In experiments on unstrained ZnS (F-43m), the highest zone-centre phonon is 277 cm⁻¹ (Raman scattering at room temperature). We ran DFT (r2SCAN) on rhombohedral ZnS (zinc sulfide) (No. 160) ((0001) plane strained biaxially by +4.5%) (remark: without LO-TO splitting) and found that its highest optical phonon frequency at Γ is 329 1/cm.
We ran hybrid DFT (HSE06) on monoclinic SnPbSi2O8 (No. 10) and found that its calculated smallest direct gap is 2.570 eV.
When KNaTl2I4 (P2/m) (-1.5% uniaxial strain along [100]) is calculated with SevenNet-l3i5 (machine-learned potential), the strain energy per atom is 0.240 meV per atom and the σ_uniaxial (tensile > 0) is -0.118 GPa.
When Ag2ZnSnTe4 (I-4) (+1.5% biaxial strain in the (001) plane) is calculated with HSEsol, the calculated smallest direct gap is 0.833 eV, the strain energy per atom is 2.061 meV per atom and the mean in-plane stress σ_∥ (positive = tensile) is 0.699 GPa.
When monoclinic AlBN2 (No. 8) (external pressure of 4.5 GPa) is calculated with rev-vdW-DF2, the calculated smallest direct gap is 3.496 eV.
We ran DFT (r2SCAN) on orthorhombic Nb-Pd compound Nb2Pd (No. 69) and found that its unit-cell parameter a is 3.593 angstrom, its cell length b is 4.298 angstrom, its c-axis lattice parameter is 13.04 angstrom, its mass density is 9.638 g/cm³, its average nearest-neighbor distance is 2.781 angstrom and its minimum first-shell distance around Nb is 2.781 angstrom.
We ran DFT (r2SCAN) on orthorhombic Cr2FeCo3Ga2C2 (No. 69) and found that its mean atomic volume is 10.9 Å³/atom.
We ran DFT (r2SCAN) on trigonal PbSn2S3 (lead tin sulfide) (No. 164) and found that its mean atomic volume is 25.2 Å³/atom.